DFT results

CuInGaTe4 (space group P222)
functional: LAK
density of states within about 0.2 eV of the Fermi level: 0.557 states/eV per atom

Ba2IrCuGa4 (space group Amm2), on the lattice of Ba2IrCuAl4
functional: SOGGA
density of states within about 0.2 eV of the Fermi level: 0.573 states/eV per atom

Sc3Zr3VBi2 (space group P-62m)
functional: SOGGA
density of states within about 0.2 eV of the Fermi level: 0.973 states/eV per atom

Co2Pd2Pt (space group I4mm), on the lattice of Co2Pd2Ni
functional: HSE06
density of states within about 0.2 eV of the Fermi level: 0.389 states/eV per atom
spin polarisation near the Fermi level: -39.51 %
largest spin moment on one atom: 2.201 μB

NbMoIr2Co4 (space group Cmmm)
functional: PBEsol
density of states within about 0.2 eV of the Fermi level: 0.822 states/eV per atom
spin polarisation near the Fermi level: 5.20 %
largest spin moment on one atom: 0.082 μB

LiHfPd2 (space group Fm-3m)
functional: r2SCAN-L
density of states within about 0.2 eV of the Fermi level: 0.603 states/eV per atom
mean Fermi velocity: 5.880 10⁵ m/s

orthorhombic IrHf$_{5}$ (space group Cmmm), at 4 GPa
functional: r²SCAN
density of states within about 0.2 eV of the Fermi level: 1.110 states/eV per atom

rhombohedral Rh$_{3}$Ca$_{2}$P (space group R-3m)
functional: LDA
density of states within about 0.2 eV of the Fermi level: 0.513 states/eV per atom

monoclinic TaHf$_{2}$Se$_{4}$Te$_{2}$ (space group C2/m), +1.5% shear strain between [010] and [001]
functional: r2SCAN+D3(BJ)
density of states within about 0.2 eV of the Fermi level: 0.339 states/eV per atom
energy relative to the unstrained cell: 0.576 meV/atom
shear stress: 0.474 GPa

tetragonal W$_{3}$Si$_{2}$ (space group P4/mbm), +2% biaxial strain in the (001) plane
functional: r²SCAN
density of states within about 0.2 eV of the Fermi level: 0.484 states/eV per atom
energy relative to the unstrained cell: 12.13 meV/atom
mean in-plane stress, positive in tension: 6.366 GPa

orthorhombic AgF$_{2}$ (space group Immm)
functional: r2SCAN+rVV10
density of states within about 0.2 eV of the Fermi level: 0.496 states/eV per atom
mean Fermi velocity: 2.266 10⁵ m/s

tetragonal GaNi$_{2}$Ti (space group P4/mmm), +1.6% biaxial strain in the (001) plane, other dimensions held
functional: MS1
density of states within about 0.2 eV of the Fermi level: 0.732 states/eV per atom
mean Fermi velocity: 2.930 10⁵ m/s
energy relative to the unstrained cell: 6.545 meV/atom
mean in-plane stress, positive in tension: 5.177 GPa

tetragonal Al$_{3}$GaPd$_{4}$La$_{2}$ (space group P-4m2)
functional: r²SCAN
density of states within about 0.2 eV of the Fermi level: 0.636 states/eV per atom

monoclinic Sn$_{4}$Cu$_{2}$Ni (space group C2/m)
functional: HSE12
density of states within about 0.2 eV of the Fermi level: 0.249 states/eV per atom

cubic SnBaS$_{3}$ (space group Pm-3m), at 12 GPa
functional: r²SCAN
density of states within about 0.2 eV of the Fermi level: 0.294 states/eV per atom
shear modulus (Hill average): 52.46 GPa
Young's modulus (Hill average): 136.5 GPa
elastic constant C11: 217.9 GPa
elastic constant C12: 62.25 GPa
elastic constant C44: 40.09 GPa

orthorhombic NiPtRhFe (space group Pmmm)
functional: OFR2
density of states within about 0.2 eV of the Fermi level: 0.672 states/eV per atom
mean Fermi velocity: 3.794 10⁵ m/s
spin polarisation near the Fermi level: 3.46 %
largest spin moment on one atom: 3.128 μB

hexagonal GaMn$_{3}$ (space group P6$_{3}$/mmc)
functional: WC
density of states within about 0.2 eV of the Fermi level: 1.488 states/eV per atom
spin polarisation near the Fermi level: 63.82 %
largest spin moment on one atom: 1.085 μB
measured: GaMn3 (I4/mmm): ordered moment 3 μB (powder, for Mn, neutron diffraction)

orthorhombic Pt$_{3}$V$_{2}$ (space group Immm), at 6 GPa
functional: LDA
density of states within about 0.2 eV of the Fermi level: 0.817 states/eV per atom

orthorhombic Al$_{4}$Ni$_{2}$CoRu (space group Amm2)
functional: PBEsol
density of states within about 0.2 eV of the Fermi level: 0.476 states/eV per atom
spin polarisation near the Fermi level: 1.76 %
largest spin moment on one atom: 0.315 μB

orthorhombic Ag$_{3}$Ni$_{5}$ (space group Pmm2)
functional: PBEsol
density of states within about 0.2 eV of the Fermi level: 1.292 states/eV per atom
spin polarisation near the Fermi level: -66.66 %
largest spin moment on one atom: 0.580 μB

trigonal Ge$_{2}$TeSe$_{6}$ (space group P-31m)
functional: PBEsol+SOC
density of states within about 0.2 eV of the Fermi level: 0.169 states/eV per atom

Cd3Ni4Si (space group P4/mmm), at 9 GPa
functional: PBEsol
density of states within about 0.2 eV of the Fermi level: 0.393 states/eV per atom

CrB-type MnB, +1% biaxial strain in the (001) plane
functional: LDA
density of states within about 0.2 eV of the Fermi level: 0.812 states/eV per atom
mean Fermi velocity: 2.306 10⁵ m/s
spin polarisation near the Fermi level: 27.11 %
largest spin moment on one atom: 1.550 μB

SrTiNiAs2 (space group I-4m2), on the lattice of SrVNiAs2
functional: LDA
density of states within about 0.2 eV of the Fermi level: 0.212 states/eV per atom